Pr₃SbSe₃ (space group C2) by r2SCAN+rVV10 -> E_f -2.0 eV per atom
Nd₅NSe₄(1̄21) (space group P1̄) by DFT (r2SCAN) -> work function φ 2.5 eV
Rb₂C₂O₄(111) (space group Pbam) by DFT (r2SCAN) -> ionization energy 4.9 eV
Li3Ti3V5Co8Si8 (space group Pmm2) by DFT (r2SCAN) -> E_f -0.6 eV per atom
HfZnO₃ (space group R3̄) by G0W0 from r2SCAN (with r2SCAN's spin-orbit coupling added) -> calculated direct bandgap Eg,dir (G0W0 with SOC) 6.39 eV, lowest direct bandgap relative to the fundamental bandgap (one-shot GW with spin-orbit interaction) 0.24 eV
CuBaSF (space group P4/nmm) by an optimally tuned hybrid (PBE-based) -> short-range HFX fraction αSR (tuned) 25.3 %, spread of the Wannier function used for tuning 2.18 Å²
ScAl(BO3)2 (space group R-3) by DFT (r2SCAN) -> calculated band gap 5.0 eV
Pd₃RhSi₂ (space group Pn3̄m) by DFT (r2SCAN) -> magnetic moment per atom 0.0 μ_B/atom
Al₂CaS₄ (space group I422) by hybrid DFT (HSE06) -> calculated Eg (direct) 4.80 eV [experiment: Al2CaS4 (Fddd): band gap = 4.83 eV (single crystal, 13 K, optical absorption)]
Ca3LaFe8As8 (space group P222) by DFT (r2SCAN) -> E_f -0.6 eV per atom
ZnHf₄N₂ (space group Cmcm) by DFT (r2SCAN) -> elongation of the equilibrium morphology 1.09, flatness of the equilibrium crystal shape 1.01, percentage of total facet area from the dominant form in the equilibrium morphology 43 %, area-weighted mean surface energy from the Wulff construction 2.08 J/m^2, ΔEf (5 nm particle) -0.986 eV per atom, equilibrium morphology sphericity 0.92
Rh5Ge3 (space group R-3m), (01-15) surface by DFT (r2SCAN) -> work function φ 4.8 eV
Be₃SeS₂ (space group Cmc2₁) by hybrid DFT (HSE06) -> V/N 15 Å3/atom
TlAu₂P₂ (space group Cmcm) by DFT (r2SCAN) -> E_f -0.2 eV per atom
CuBaTeF (space group P2₁/m) by DFT (r2SCAN) -> ρ 6.27 g cm⁻³, cohesive energy 4.40 eV per atom
Sr5Sn2P6 (space group Pbam) by hybrid DFT (HSE06) -> calculated Eg (direct) 0.82 eV, calculated energy gap including spin-orbit interaction 0.74 eV
Na2Ba2O3 (space group R-3m) by r2SCAN+rVV10 -> rigidity modulus 37 GPa, E 94 GPa
2H-WS₂ by an optimally tuned hybrid with spin-orbit coupling -> calculated band gap 1.3 eV [experiment: band gap = 1.4 eV (layered van der Waals crystal, 300 K, ionic liquid-gated ambipolar transistor transfer curves)]
Sn₂B₂O₇ (space group C2/m) by hybrid DFT (HSE06) -> calculated Eg (direct) 4.09 eV, calculated energy gap including spin-orbit interaction 3.96 eV
ordered W₀.₅Mo₀.₅O₃ (space group P2₁/c) by a search for hops corrected in HSE06 (with a learned potential, which alone relaxed some or all structures) (remark: here with no correction for the supercell's size) -> V_O hopping barrier E_mig for the easiest percolating pathway at the HSE06 level 0.63 eV
Sc3TiC2 (space group P-3m1) by DFT (r2SCAN) -> bulk modulus 98 GPa
ordered Na₀.₈Li₀.₂F (space group I4/m) by r2SCAN+rVV10 -> magnetic moment per atom 0.0 μ_B/atom
Ac₃Si₆N₁₁ (space group Pmmn) by DFT (r2SCAN) -> bulk modulus 172 GPa
TaMg₂Ag₃O₆ (space group P6₃/mcm), neutral V_O, at the O-rich extreme by DFT (r2SCAN) -> ΔEf 4.7 eV